crystal	symmetry	case	method	atomic volume [Å³/atom]	measured
Ga$_{5}$Sb$_{3}$S	P6$_{3}$/mcm	-	PET-OMAD-S (machine-learned potential)	22	-
Ag$_{2}$Sn$_{3}$GeAs$_{6}$	P1	-	r2SCAN	27	-
GdOCl	P4/nmm	+3% uniaxial strain along [001]	GAM	19	-
PoSbBr	P3m1	-	PET-MAD-S 1.6+D3(BJ) (machine-learned potential)	33	-
SnCdSSe	P2/m	-2.4% biaxial strain in the (001) plane	PET-OMAD-S (machine-learned potential)	23	-
Ti$_{7}$Mo$_{6}$	R$\bar{3}$m	-	PBEsol	16	-
cubic Co$_{3}$Se$_{4}$	-	-	BEEF-vdW	17	Co3Se4 (C2/m): volume 16.29 Å³/atom (diffraction)
YRh$_{2}$P$_{2}$	P4/nmm	uniaxial strain ∥ [001]: -2%	PET-OMat-S (machine-learned potential)	16	-
HfSe$_{2}$	Pnma	-	LDA	20	-
InAlBAs3	Pm	Pm order with 56% unlike pairs	PET-MAD-S 1.6 (machine-learned potential)	21	-
Ca$_{3}$LuNP$_{2}$	Immm	-	PBEsol	21	-
TaTiAl$_{10}$	R$\bar{3}$	-1.5% (11$\bar{2}$0) biaxial strain	MACE-MPA-0 (machine-learned potential)	16	-
Cd$_{3}$Zn$_{2}$Te$_{5}$	R3m	-	PBEsol	32	-
Nb5Cr	Cmmm	+2% biaxial strain in the (001) plane	SevenNet-l3i5 (machine-learned potential)	18	-
La$_{2}$AgAuGa$_{4}$	Amm2	-	PBEsol	20	-
B2Al4P3Sb3	P-4m2	-	PBEsol	21	-